Computed values

[DFT (PBEsol)] Zr2CuAl (space group P4/mmm) (remark: without LO-TO splitting): ω_max(Γ) = 297 1/cm
[r2SCAN+rVV10+SOC] Ge2H7NS (space group Cc): electron effective mass m* = 0.59 mₑ
[r2SCAN meta-GGA] V2PdAu (space group P4/mmm): Debye temperature ΘD from the average sound velocity = 385.9 K
[PET-OMat-S (machine-learned potential)] W2CoPtNi2 (space group P4mm) (remark: without LO-TO splitting): ω_max(Γ) = 243 1/cm
[PET-OMat-S (machine-learned potential)] C15 ZrFe2: E_f = -0.3 eV/atom [experiment: formation enthalpy -75 kJ/mol (give or take 0.021, at 298 K, from a review of thermodynamic studies)]
[PBEsol+SOC] TiMnPt2 (space group P4/mmm): total magnetic moment per atom = 0.7 μB/atom
[PET-MAD-S 1.6 (machine-learned potential)] Fr2NiF6 (space group Fm-3m): shear modulus (VRH average) = 10.06 GPa, Young's modulus (Voigt–Reuss–Hill average) = 27.10 GPa, C11 = 44.26 GPa, C12 = 22.27 GPa, C44 = 9.48 GPa, νH = 0.347
[DFT (PBEsol)] RbCuSi2 (space group P42/mmc) (remark: doubtful: it relaxed to a cell whose proportions differ from the given one's by over 8%): hole effective mass (harmonic mean over directions) = 0.206 mₑ
[DFT (PBEsol)] B5P2Bi2Sb (space group R3m): atomic volume = 16 Å³ per atom
[HSE06+D3] PS2 (space group C2/m): calculated direct gap Eg,dir = 1.738 eV
[DFT (PBEsol)] Nb4In3 (space group I4/mmm): atomic volume = 19 Å³ per atom
[r2SCAN meta-GGA] Ag3Cu2NiSn2 (space group R3m), pressure: 12 GPa: mean density of states in a window of roughly ±0.2 eV centred on EF = 0.288 states/eV per atom